Calculated properties

When Cu7 Ga1 Si2 (space group I4/mmm, no. 139) is calculated with MACE-MPA-0 (machine-learned potential), the c<sub>44</sub> is 52.63 GPa, the Hill-averaged Poisson ratio is 0.356, the aggregate compressional wave velocity V<sub>P</sub> is 4.786 km s⁻¹, the polycrystalline transverse sound velocity is 2.261 km s⁻¹ and the Debye characteristic temperature from elastic data is 317.3 K. We ran HISS on the (10-10) facet of As2 Mn1 Sc6 (space group P-62m, no. 189) (12.5 Å thick layer) (remark: doubtful: it includes the strain energy of another functional's geometry) and found that its surface formation energy is 1.0 J/m². We ran optB86b-vdW on Hf1 Mg1 Sn2 (space group R-3m, no. 166) and found that its electronic DOS in a window of about ±0.2 eV centered on the Fermi energy is 0.399 states/eV per atom and its average Fermi velocity is 7.647 10⁵ m/s. We ran PBEsol on the (001) surface of LaFeF6 (space group Fm-3m) (4.3 Å film) and found that its electron affinity is 5.4 eV. When C at the N position (site 3 of 5) in Hf1 N5 Ti3 Zr1 (space group R3m, no. 160) (dopant: C, 5%) is calculated with HSE06, the electronic DOS in a window of about ±0.4 eV centered on the Fermi energy is 0.289 states/eV per atom. When Fe1 Mn3 Ni3 Pt1 (space group Pm, no. 6) is calculated with PET-OMat-S (machine-learned potential), the Voigt–Reuss–Hill shear modulus is 45.38 GPa, the Hill-averaged Young's modulus is 121.9 GPa, the maximum zone-centre vibrational frequency of the computational cell is 289.8 cm-1, the Hill-averaged Poisson ratio is 0.343, the aggregate compressional wave velocity V<sub>P</sub> is 4.394 km s⁻¹ and the polycrystalline transverse sound velocity is 2.147 km s⁻¹. We ran LDA on Bi1 Cs3 Se8 Y3 Zn3 (space group P1, no. 1) (near pair) (remark: doubtful: it includes the strain energy of another functional's geometry) and found that its defect–defect interaction energy (negative if attractive) is -1.117 eV. When a neutral O interstitial defect in Fe1 H6 Th1 (space group R-3m, no. 166) (32-atom supercell) is calculated with r²SCAN, the calculated widest DOS gap near the Fermi level E<sub>F</sub> is 1.713 eV and the calculated gap between the highest occupied and lowest unoccupied levels is 1.713 eV. When Si1 W1 Zr1 (space group Fmmm, no. 69) is calculated with r²SCAN, the unit cell dimension a is 5.390 Å, the lattice parameter b is 5.394 Å, the c-axis lattice parameter is 14.28 Å, the volumetric mass density is 9.701 g cm⁻³, the mean nearest-neighbour (NN) spacing is 2.696 Å and the mean nearest-neighbour (NN) distance of tungsten for a coordination number of 8 is 2.680 Å. We ran optPBE-vdW on Ir at the Pt position (site 2 of 3) in Pt3 Si1 (space group C2/m, no. 12) (sublattice concentration 1/24) (remark: doubtful: it includes the strain energy of another functional's geometry) and found that its ΔE<sub>sub</sub> is 0.5 eV. When Bi at the Mg position in F6 Mg1 Ti1 (space group Fm-3m, no. 225) (sublattice concentration 1/4) is calculated with r²SCAN+D3(BJ), the calculated widest DOS gap near the Fermi level E<sub>F</sub> is 3.935 eV and the calculated gap between the highest occupied and lowest unoccupied levels is 0.000 eV. When a (0001) film of Rh2Ni3 (about 10 Å thick ({111} on the underlying cubic axes), with Co for the outermost Ni) is calculated with PBEsol, the calculated bandgap is 0.0 eV. We ran HSE06 on Au3 Bi2 Sn2 (space group C2/m, no. 12) and found that its formation energy from the elements is -0.1 eV/atom. When Nb3 Pt12 Ta1 (space group Fmm2, no. 42) is calculated with r²SCAN+D3(BJ), the electronic DOS in a window of about ±0.4 eV centered on the Fermi energy is 0.542 states/eV per atom. When Mg at the Al position in β1-Cu<sub>3</sub>Al (space group Fm-3m, no. 225) (sublattice concentration 1/8) is calculated with PBEsol, the electronic DOS in a window of about ±0.4 eV centered on the Fermi energy is 0.273 states/eV per atom. We ran r²SCAN on vanadium at the Mo position in Mo1 P3 Ta1 W1 (space group P-6m2, no. 187) (sublattice concentration 1/6) and found that its unit cell dimension a is 3.253 Å, its c-axis lattice parameter is 19.39 Å, its average distance from the dopant site to its 6 nearest neighbors is 2.419 Å and its relative change in volume per atom is -0.385 %. We ran MACE-MPA-0 (machine-learned potential) on In1 Ru1 Sn1 (space group P4/mbm, no. 127) and found that its formation energy from the elements is -0.1 eV/atom. When As7 Ga1 In6 (space group R3m, no. 160) is calculated with r²SCAN, the formation energy from the elements is -0.4 eV/atom. When the (110) facet of Ga6 La2 Ni1 (space group Fm-3m, no. 225) (12.5 Å thick layer) is calculated with MACE-MPA-0 (machine-learned potential), the surface formation energy is 0.9 J/m². When Ti at the Sn position in Co1 Sn2 (space group I4/mcm, no. 140) (sublattice concentration 1/16) is calculated with PBEsol, the ΔE<sub>sub</sub> is -0.5 eV. When Cd at the Ni position in In3 Ni2 (space group P-3m1, no. 164) (sublattice concentration 1/12) is calculated with PBEsol, the electronic DOS in a window of about ±0.4 eV centered on the Fermi energy is 0.318 states/eV per atom. We ran PBEsol on the (100) facet of C1 N5 Nb4 Ta2 (space group C2/m, no. 12) (11.3 Å thick layer) and found that its electronic DOS in a window of about ±0.2 eV centered on the Fermi energy is 0.310 states/eV per atom. We ran PBEsol on wolframite-type NiWO<sub>4</sub> (remark: not the ground state) and found that its unit cell dimension a is 4.530 Å, its lattice parameter b is 5.624 Å, its c-axis lattice parameter is 4.893 Å, its volumetric mass density is 8.166 g cm⁻³, its mean nearest-neighbour (NN) spacing is 1.878 Å and its conventional unit-cell parameter β is 90.13 degrees. When NiWO4 (P2/c) is measured, a = 4.599, c = 4.907 Å (monoclinic wolframite, diffraction, on the paper's own axes). When a neutral Rh-on-Mn antisite defect in As1 Mn1 Rh1 (space group P6<sub>3</sub>mc, no. 186) (36-atom supercell, referenced to the pure elements) is calculated with PBEsol, the E<sub>form</sub> is -0.4 eV. When Ru at the Mg position (4-fold site) in Mg2 O4 Si1 (space group Cmc2<sub>1</sub>, no. 36) (sublattice concentration 1/12) is calculated with PBEsol, the calculated gap between the highest occupied and lowest unoccupied levels is 1.148 eV. When the (001) facet of Cu1 Sn2 Sr1 (space group Cmcm, no. 63) (9.0 Å thick layer) is calculated with r²SCAN, the WF is 4.0 eV. When Gd2ZrO5 (space group Cmcm) is calculated with PBEsol, the formation energy from the elements is -3.5 eV/atom. When a neutral Hf vacancy (14-fold site) in Co1 Hf3 (space group Cmcm, no. 63) (24-atom supercell) is calculated with HSE12, the electronic DOS in a window of about ±0.4 eV centered on the Fermi energy is 0.733 states/eV per atom. When Bi at the Hf position in Ca2 Hf1 O4 (space group Pbam, no. 55) (sublattice concentration 1/4) is calculated with AM05 (remark: doubtful: it includes the strain energy of another functional's geometry), the ΔE<sub>sub</sub> is 8.3 eV. When Mo6 Nb3 Si4 V3 (space group P1, no. 1) is calculated with PET-MAD-S 1.6 (machine-learned potential), the Voigt–Reuss–Hill shear modulus is 123.5 GPa, the Hill-averaged Young's modulus is 305.1 GPa, the maximum zone-centre vibrational frequency of the computational cell is 364.5 cm-1, the energy of mixing ΔE<sub>mix</sub> (reference states: V<sub>3</sub>Mo<sub>3</sub>Si<sub>2</sub> and Nb<sub>3</sub>Mo<sub>3</sub>Si<sub>2</sub>, both in space group R32) is 26.03 meV/atom, the Hill-averaged Poisson ratio is 0.235 and the aggregate compressional wave velocity V<sub>P</sub> is 6.688 km s⁻¹. When RuCo2Ni (space group P-6m2) is calculated with PBEsol (remark: without LO-TO splitting), the highest-frequency Γ mode without LO–TO splitting is 297 cm-1. When a (100)-cut slab of Co4 Fe1 Ge1 (thickness ≈ 15 Å, indices referred to the ordered cell, Ir substituted for the outermost Co) is calculated with r²SCAN, the net spin moment is 1.4 μB per atom.